DFT results

- tetragonal Li$_3$Cl$_2$I [I4/mmm], (110) surface, 13.7 Å thick film: PBE0@PBE computed direct band gap 6.575 eV
- alpha-stannous oxide: rev-vdW-DF2 computed direct band gap 2.041 eV [observed: smallest direct gap 2.27 eV]
- orthorhombic Ge$_2$N$_2$O [Cmc2$_1$], (010) surface, 8.8 Å thick film: HSE06 hybrid DFT computed direct band gap 2.945 eV
- NaLaTe2 [R-3m]: HSE06@PBE computed direct band gap 2.906 eV
- anatase-type zirconium oxide [I4$_1$/amd], (110) surface, 5.6 Å thick film: HSE06@PBE computed direct band gap 5.855 eV [observed: bulk ZrO2 (monoclinic, P21/c): smallest direct gap 5.3 eV (electron energy loss spectroscopy)]
- monoclinic ordered Hf$_{0.5}$Zr$_{0.5}$O$_2$ [P2$_1$/m], (010) surface, 3.6 Å thick film: HSE06@PBE computed direct band gap 5.474 eV
- SiO$_2$ (silicon dioxide), (001)-cut slab, film thickness ~7 Å: HSE06@PBE computed direct band gap 5.469 eV
- monoclinic MgSiO$_3$ (magnesium metasilicate) [C2/m], (001) surface, 16.7 Å thick film: DFT (PBE) computed direct band gap 2.662 eV [observed: bulk MgSiO3 (enstatite, Pbca): band gap 8.8 eV (300 K, normal-incidence specular reflectance)]
- YLuCl6 [C2], sheet, 1 layer: HSE06@PBE computed direct band gap 6.692 eV
- orthorhombic Al$_2$PCl [Pmn2$_1$], 2D form, 1 ML: PBE+D3(BJ) computed direct band gap 1.828 eV
- trigonal ordered Ge$_{0.75}$Si$_{0.25}$ [P3m1]: MS2 computed direct band gap 0.422 eV
- orthorhombic AlGaInP$_3$ [Imm2], (010) surface, 5.9 Å thick film: r2SCAN+rVV10 computed direct band gap 0.998 eV
- SnGeO4 [P21/c]: DFT (PBEsol) computed direct band gap 1.026 eV
- YCN [C2/m], (010) surface, 9.3 Å film: rev-vdW-DF2 computed direct band gap 0.418 eV
- monoclinic AlGaS$_3$ [C2/m], (001) surface, 13.5 Å thick film: r2SCAN meta-GGA computed direct band gap 1.983 eV
- monoclinic MoSeTe [Pm]: HSE06 hybrid DFT computed direct band gap 1.581 eV
- ZnSiN2 [P3m1], (11-20) surface, 6.1 Å film: HSEsol computed direct band gap 2.560 eV
- α-quartz germanium oxide: WC computed direct band gap 3.067 eV [observed: band gap 6.6 eV (hexagonal, quartz type)]
- tetragonal BiAsO$_4$ (bismuth(III) arsenate) [I4$_1$/a], (001) surface, 8.7 Å thick film: HSE06 hybrid DFT computed direct band gap 4.165 eV
- 3R-molybdenum(IV) selenide [R3m]: HSE06@PBE computed direct band gap 2.030 eV [observed: MoSe2 (2H, P63/mmc): smallest direct gap 1.6 eV]
- trigonal ordered Mg$_{0.5}$Zn$_{0.5}$O [P3m1]: DFT (PBE) computed direct band gap 1.734 eV [observed: Mg0.5Zn0.5O (alloy, P63mc): band gap 4.5 eV (film)]
- rhombohedral ordered GaTe$_{0.5}$Se$_{0.5}$ [R3m]: HSE06@PBE computed direct band gap 0.750 eV [observed: GaTe0.5Se0.5 (alloy, monoclinic, C2/m): band gap 1.8 eV (nanostructure, photoluminescence)]
- In<sub>3</sub>AlGaAs<sub>5</sub> [Cm, no. 8]: PBE0@PBE computed direct band gap 1.447 eV
- TiGeO4 [Cmmm]: HSE06 hybrid DFT computed direct band gap 2.760 eV
- Janus SnSSe: HSE06@PBE computed direct band gap 1.999 eV
- trigonal GeSSe [P3m1], 2D form, N = 3 layers: HSE06+D3(BJ) (remark: doubtful: the step to a band edge, which was taken from another method's bands, may not hold here) computed direct band gap 1.040 eV
- zinc-blende carborundum, (110) surface, 15.5 Å thick hydrogen-passivated film: r2SCAN meta-GGA computed direct band gap 2.074 eV [observed: bulk SiC (cubic, F-43m): smallest direct gap 6.0 eV (300 K)]
- 3R-gallium(II) selenide, 2D form, 1 ML: rev-vdW-DF2 computed direct band gap 2.016 eV [observed: GaSe (R3m): band gap 3.5 eV (film, doped, 1 layer, 77 K, Scanning tunnelling spectroscopy)]
- monoclinic RbGeCl$_3$ (rubidium germanium trichloride) [P2$_1$/m], (100) surface, 10.9 Å thick film: SCAN computed direct band gap 4.159 eV [observed: bulk RbGeCl3 (P21/m): optical gap 3.9 eV (powder, UV-visible absorption edge)]
- rhombohedral SnPbSTe [R3m]: DFT (PBEsol) (remark: doubtful: the gap is so narrow that the bands may be crossed or inverted) computed direct band gap 0.131 eV
- wurtzite CdS [P63mc], (11-20) surface, 6.2 Å film: HSE06@PBE computed direct band gap 2.976 eV [observed: bulk CdS (P63mc): band gap 2.4 eV (295 K)]
- monoclinic CuP$_2$ (copper diphosphide) [P2$_1$/c], (001) surface, 13.7 Å thick film: DFT-LDA (remark: doubtful: the gap is so narrow that the bands may be crossed or inverted) computed direct band gap 0.236 eV